Within PBEsol, B2 AlRh is found to have an average volume per atom of 13.3 Å3/atom.
As measured, LuTaO4 (P2/c) has a volume of 11.92 Å³/atom (diffraction). Within PBEsol, M-type LuTaO4 (C2/c) is found to have an average volume per atom of 11.8 Å3/atom.
PdPt3S3Te (No. 6) was studied in PBEsol, where its average volume per atom equals 20.1 Å3/atom.
In the lab, CaTl (Pm-3m) shows a volume of 28.47 Å³/atom (diffraction). Within r²SCAN, CsCl-type CaTl is found to have an average volume per atom of 28.7 Å3/atom.
Within PBE+D3(BJ), Cd2GeZnO4 (No. 38) (at 6 GPa) is found to have an average volume per atom of 12.2 Å3/atom.
As measured, HfO2 (P21/c) has a volume of 11.53 Å³/atom (diffraction). HfO2 (P42/nmc) was studied in LDA, where its average volume per atom equals 10.6 Å3/atom.
Measurements on NaS (R-3m) find a volume of 26.23 Å³/atom (diffraction). Within BLYP, β-NaS is found to have an average volume per atom of 23.8 Å3/atom.
Ga4ScAlN6 (Cm) (-2.4% uniaxial strain along [001]) was studied in PBE, where its average volume per atom equals 11.9 Å3/atom.
Within PET-OMat-S (machine-learned potential), AgCuCl2 (No. 156) (-1.2% biaxial strain in the (0001) plane) is found to have an average volume per atom of 22.7 Å3/atom.
Within rVV10, BiTeCl (No. 186) is found to have an average volume per atom of 33.6 Å3/atom.
Within SevenNet-l3i5 (machine-learned potential), CrMoN2 (Cm) (-1.2% biaxial strain in the (100) plane) is found to have an average volume per atom of 9.2 Å3/atom.
ordered Cd2PbS1.5Se1.5 (No. 156) was studied in MACE-MPA-0 (machine-learned potential), where its average volume per atom equals 31.2 Å3/atom.
InCu7O4 (No. 12) (+1.5% biaxial strain in the (001) plane) was studied in PBEsol, where its average volume per atom equals 13.9 Å3/atom.
Within PBE, spinel In2ZnO4 (No. 227) is found to have an average volume per atom of 13.3 Å3/atom.
Within MACE-MPA-0 (machine-learned potential), SnSSe (No. 9) (+0.8% uniaxial strain along [010]) is found to have an average volume per atom of 31.4 Å3/atom.
As measured, unstrained AlF3 (R-3c) has a volume of 10.92 Å³/atom (diffraction). AlF3 (Pm-3m) (-2% biaxial strain in the (001) plane) was studied in PBEsol, where its average volume per atom equals 11.5 Å3/atom.